Computed values

B20 MnSi, -0.75% biaxial strain in the (001) plane by GGA-PBEsol → density 6.240 g/cm³, mean distance to the nearest neighbour 2.252 Å, shortest distance from Mn to its first shell of neighbours 2.252 Å, longest distance from Mn to its first shell of neighbours 2.747 Å, strain normal to the (001) plane 0.441 % [experiment: unstrained MnSi (P213): density 5.9 g/cm³ (288 K)]
cubic GeSe by PET-MAD-S 1.6 (machine-learned potential) → volume 22 Å³ per atom [experiment: GeSe (Pnma): volume 22.91 Å³/atom (diffraction)]
Co2Pt2SiSn3 (space group Pm, monoclinic) by GGA-PBEsol → energy of formation -0.4 eV per atom
S7SeSn2V2 (space group Cm, monoclinic), spins ferromagnetic by GGA-PBE → density of states within about 0.4 eV of the Fermi level 0.489 states/eV per atom, spin polarisation near the Fermi level 44.14 %, largest spin moment on one atom 0.988 μB